| compound | space group | case | expt. | method | remark | result |
|---|---|---|---|---|---|---|
| SrTaNO2 | Ama2, No. 40 | - | - | DFT (PBEsol) | - | ΔE relative to I4/mcm -39.69 meV/atom |
| PbSi7C8 | P3m1, No. 156 | - | - | GFN1-xTB (tight binding) | - | mean atomic volume 11.9 A^3/atom |
| Cu2InAlTe4 | I-4, No. 82 | - | - | DFT (PBEsol) | - | orientationally averaged effective hole mass (harmonic average) 0.141 mₑ |
| Ta2Nb2C3 | I4/mmm | - | - | PET-OMat-S (machine-learned potential) | without LO-TO splitting | maximum zone-center phonon frequency (no LO-TO splitting) 710 1/cm |
| SrCaAsI | Pmm2, No. 25 | - | - | r2SCAN meta-GGA | - | orientationally averaged effective hole mass (harmonic average) 0.907 mₑ |
| BaSrHf2O6 | P4/mmm | +2% biaxial strain in the (001) plane | - | DFT (PBE) | - | lattice parameter along the a axis 4.249 Å; c 8.257 Å; ρ_calc 7.552 g cm⁻³; average nearest-neighbour interatomic distance 2.263 Å; shortest bond length from Ba to its first coordination sphere 2.995 Å; longest Ba bond length in the first coordination shell 3.004 Å |
| BiIn2GaSe6 | R3 | - | - | DFT (PBE) | - | electron effective mass m* 0.24 mₑ |
| rock-salt RbBr | - | -3% uniaxial deformation along [001] | unstrained RbBr (Fm-3m): volume 40.65 Å³/atom (diffraction) | PET-OMAD-S (machine-learned potential) | - | mean atomic volume 39.2 A^3/atom |
| VNbO4 | Cmmm, No. 65 | -4.5% uniaxial deformation along [100] | - | BLYP | - | magnetic moment 0.32 μB per atom |
| hcp Mg | P6_3/mmc, No. 194 | - | - | DFT-LDA | - | wavenumber of the lowest-lying optical phonon at the Brillouin zone centre (negative if imaginary) 132.9 1/cm |
| Lu2ScIn9 | P-3m1 | -1.6% biaxial strain in the (11-20) plane | - | DFT (PBE) | - | mean density of states in a window of roughly ±0.4 eV centred on E_F 0.439 states/eV per atom; mean in-plane stress (negative in compression) -1.561 GPa |
| TeSe3 | P4/mmm, No. 123 | - | - | MACE-MPA-0 (machine-learned potential) | - | mean atomic volume 25.6 A^3/atom |
| Fe2Pt3Co3 | P4mm, No. 99 | biaxial ε_∥ = +1.6%, (001) plane | - | MACE-MPA-0 (machine-learned potential) | - | mean atomic volume 13.4 A^3/atom |
| B2 CoFe | - | - | volume 11.66 Å³/atom (diffraction) | RPBE | - | mean atomic volume 11.9 A^3/atom |
| beta′-AgZn | Pm-3m | - | - | PBE+D3(BJ) | without LO-TO splitting | maximum zone-center phonon frequency (no LO-TO splitting) 166 1/cm |
| beta-quartz SiO2 | - | +1% strain along [0001], no Poisson relaxation | unstrained SiO2 (phase not stated): band gap 9.0 eV (300 K) | PBE0@PBE | - | theoretical bandgap energy 8.08 eV |
| W2MoSi6 | C222, No. 21 | - | - | DFT (PBE) | - | lattice parameter along the a axis 4.616 Å; unit-cell parameter b 8.005 Å; c 6.637 Å; ρ_calc 8.561 g cm⁻³; average nearest-neighbour interatomic distance 2.574 Å; shortest bond length from Si to its first coordination sphere 2.567 Å |
| Tl5MnO4 | Pmn2_1, No. 31 | - | - | r2SCAN meta-GGA | - | maximum site-projected spin moment 3.640 μ_B |
| Mg2GeSiO6 | R3, No. 146 | - | - | r2SCAN meta-GGA | - | modulus of rigidity (Hill average) 119.7 GPa; aggregate Young's modulus Y (VRH) 299.2 GPa; elastic tensor component C11 421.6 GPa; elastic tensor component C12 150.3 GPa; elastic tensor component C13 83.18 GPa |
| Ge2BiSbTe5 | Cm, No. 8 | - | - | rSCAN | doubtful: it includes the strain energy of another functional's geometry | E_form -0.07 eV/atom |
| ordered In0.5Ga0.5As | P3m1, No. 156 | biaxial ε_∥ = -0.8%, (0001) plane | - | r2SCAN meta-GGA | - | wavenumber of the lowest-lying optical phonon at the Brillouin zone centre (negative if imaginary) 37.42 1/cm |
| SrAg2Hg | Cmcm, No. 63 | - | - | DFT (PBE) | - | mean atomic volume 25.4 A^3/atom |
| WNiSi2 | P4/mmm, No. 123 | - | - | MACE-MPA-0 (machine-learned potential) | - | modulus of rigidity (Hill average) 60.52 GPa; aggregate Young's modulus Y (VRH) 168.1 GPa; elastic tensor component C11 320.5 GPa; elastic tensor component C12 225.8 GPa; elastic tensor component C13 210.6 GPa; elastic tensor component C33 331.7 GPa |
| Hg6S5Se | P3m1, No. 156 | - | - | DFT (PBEsol) | doubtful | E_form -0.17 eV/atom |